First-principles data

[PBE] trigonal CdMg2O6Zn3 (P3m1), (0001) in-plane biaxial strain of +1%: lattice parameter a = 3.374 Å, lattice parameter c = 16.02 Å, theoretical density = 4.764 g/cm³, average distance from each atom to its closest neighbor = 2.015 Å, min. Cd–1NN distance = 2.166 Å, longest Cd–neighbour distance in the first coordination sphere = 2.267 Å
[PBE] tetragonal ordered Cd0.2Zn0.8Se (I-4m2): atomic volume = 25 Å³/atom
[PBE] Al2AsSb (R3m), +2% biaxial strain in the (11-20) plane: energy relative to the unstrained structure = 7.643 meV per atom, mean in-plane stress σ_∥ (positive = tensile) = 2.311 GPa
[rev-vdW-DF2] NbSnS2Se2 (P3m1), +1.6% biaxial strain in the (0001) plane, other dimensions held: mean density of states in a window of roughly ±0.2 eV centred on E_F = 0.457 states/eV per atom, energy relative to the unstrained structure = 5.436 meV per atom, mean in-plane stress σ_∥ (positive = tensile) = 2.372 GPa
[PBEsol] rhombohedral BaHfO6SrZr (R-3m), +1% axial strain in the [1-100] direction: energy relative to the unstrained structure = 0.974 meV per atom, applied uniaxial stress (σ > 0 for tension) = 2.341 GPa
[PET-OMAD-S (machine-learned potential)] rutile O2Ti, -1% axial strain in the [001] direction: atomic volume = 10 Å³/atom [experiment: unstrained O2Ti (P42/mnm): volume = 10.38 Å³/atom (diffraction)]
[r2SCAN] KLaHf2O6 (P4/mmm): heat of formation = -3.5 eV per atom
[PET-OMat-S (machine-learned potential)] orthorhombic CCsNS (Pnma), (001) in-plane biaxial strain of +1%: atomic volume = 29 Å³/atom [experiment: unstrained CCsNS (Pnma): volume = 26.31 Å³/atom (diffraction)]
[PBE] rhombohedral Al3GaInN5 (R3m), (0001) in-plane biaxial strain of -2%: directionally averaged hole effective mass (harmonic mean) = 0.676 m_0, energy relative to the unstrained structure = 12.30 meV per atom, mean in-plane stress σ_∥ (positive = tensile) = -8.418 GPa
[PBE] ZrTiSi2 (P21/m), -1% biaxial strain in the (100) plane: longest Ti–neighbour distance in the first coordination sphere = 2.875 Å, out-of-plane strain normal to (100) = 0.528 %
[r2SCAN+D3(BJ)-ATM] OZn, uniaxial strain ∥ [1-100]: +1.6%, transverse dimensions constant (remark: without LO-TO splitting): top zone-centre optical mode = 538 1/cm [experiment: unstrained OZn (P63mc): highest zone-centre phonon = 551.7 cm⁻¹ (single crystal, 10 K, inelastic neutron scattering)]
[PBE] CdInAlO4 (Imma), +1.2% biaxial strain in the (001) plane: directionally averaged hole effective mass (harmonic mean) = 1.345 m_0, energy relative to the unstrained structure = 1.573 meV per atom, mean in-plane stress σ_∥ (positive = tensile) = 1.802 GPa
[PBEsol] cubic AlPdZn2 (F-43m) (remark: without LO-TO splitting): top zone-centre optical mode = 250 1/cm
[PBEsol] monoclinic CdMgSe4Zn2 (Pm): heat of formation = -0.7 eV per atom
[PBE+U] orthorhombic CoCsF6Tl (Imma): largest local magnetic moment (spin contribution) = 2.780 μ_B
[PBE0@PBE] orthorhombic Ge2N2O (Cmc21): calculated band gap E_g = 4.7 eV
[LDA] half-Heusler HfNiSi, (001) in-plane biaxial strain of +3%: directionally averaged hole effective mass (harmonic mean) = 0.575 m_0
[SevenNet-0 (machine-learned potential)] monoclinic Al2As6BIn3 (Cm): heat of formation = -0.1 eV per atom
[r2SCAN+rVV10] Sn4ZnS5 (I4/mmm): lattice parameter a = 4.047 Å, lattice parameter c = 29.28 Å, theoretical density = 4.851 g/cm³, average distance from each atom to its closest neighbor = 2.499 Å, min. Zn–1NN distance = 2.282 Å, longest Zn–neighbour distance in the first coordination sphere = 2.282 Å
[PET-MAD-S 1.6 (machine-learned potential)] tetragonal CNTaV (P4/mmm): heat of formation = -0.9 eV per atom
[PBEsol] orthorhombic Al3AsSb2 (Imm2) (remark: without LO-TO splitting): top zone-centre optical mode = 343 1/cm
[MACE-MPA-0 (machine-learned potential)] tetragonal Fe3La4MnSi4 (P-4m2): wavenumber of the lowest-lying optical phonon at the Brillouin zone centre (negative if imaginary) = 29.05 1/cm
[SevenNet-l3i5 (machine-learned potential)] tetragonal K2NiO2 (I4/mmm), (001) in-plane biaxial strain of -2.4%: wavenumber of the lowest-lying optical phonon at the Brillouin zone centre (negative if imaginary) = 97.46 1/cm
[PBE] CaMnAsBi (I4/mmm): calculated band gap E_g = 0.0 eV